Computed values

ordered FrCl0.25Br0.75 (Pm-3m, no. 221) | r²SCAN | average volume per atom: 50.7 Å3/atom
Rb2ZrClBr5 (I4mm) | PET-MAD-S 1.6 (machine-learned potential) | average volume per atom: 33.7 Å3/atom
Cu3La6Ni (Amm2, no. 38) | MACE-MPA-0 (machine-learned potential) | average volume per atom: 26.5 Å3/atom
Pd4Al3 (Immm) | GGA-PBEsol | average volume per atom: 14.4 Å3/atom
CrIn2N3Y6 (C2/m, no. 12) | GGA-PBEsol | average volume per atom: 20.1 Å3/atom
NaAlHf2O6 (R3) | MACE-MPA-0+D3(BJ) (machine-learned potential) | average volume per atom: 11.5 Å3/atom
GaS5SbSn2 (R3m, no. 160) | rVV10 | average volume per atom: 24.6 Å3/atom
Ag5O3Zr (P31m, no. 157) | GGA-PBEsol | average volume per atom: 14.8 Å3/atom
Al3Ca2Ge (P-6m2, no. 187) | GGA-PBEsol | average volume per atom: 23.4 Å3/atom
CdBeSSe (Pmn21) | r²SCAN | average volume per atom: 20.9 Å3/atom
AlTaZr4 (Amm2, no. 38) | GGA-PBEsol | average volume per atom: 20.2 Å3/atom
BaCuO2SeSr (I4/mmm, no. 139), ε_biax = +1.5% in the (001) plane | r²SCAN | average volume per atom: 19.4 Å3/atom
Cs3RhF6 (R-3) | r²SCAN | average volume per atom: 21.3 Å3/atom
AsCa2Sn3 (Cm, no. 8) | r²SCAN | average volume per atom: 27.1 Å3/atom
BiNa2O6Ta (R3, no. 146), ε_biax = -0.8% in the (0001) plane | PET-OMat-S (machine-learned potential) | average volume per atom: 12.8 Å3/atom
GaAl2AsBi2 (P3m1) | r²SCAN | average volume per atom: 28.9 Å3/atom
Cs4HITe (I4mm, no. 107) | r²SCAN | average volume per atom: 48.0 Å3/atom
ordered In0.2Ga0.8Sb (I-4m2, no. 119) | GGA-PBEsol | average volume per atom: 29.7 Å3/atom
Ag3CuTi2 (P-6m2, no. 187), ε_biax = -1.5% in the (11-20) plane | TM | average volume per atom: 15.5 Å3/atom
C2Ge3Pb3 (R3m, no. 160) | HSE03 | average volume per atom: 21.6 Å3/atom
rock-salt ZnO (Fm-3m) | r²SCAN+rVV10 | average volume per atom: 9.7 Å3/atom; vs measured: ZnO (P63mc): volume 11.80 Å³/atom (diffraction)
Ag2SeI4 (I4/m) | GFN1-xTB (tight binding) | average volume per atom: 33.7 Å3/atom
AlAsHNa (P63mc, no. 186), P = 6 GPa | PET-MAD-S 1.6 (machine-learned potential) | average volume per atom: 16.3 Å3/atom
Mn2RhTi3 (P4/mmm, no. 123) | r²SCAN (remark: doubtful) | average volume per atom: 13.7 Å3/atom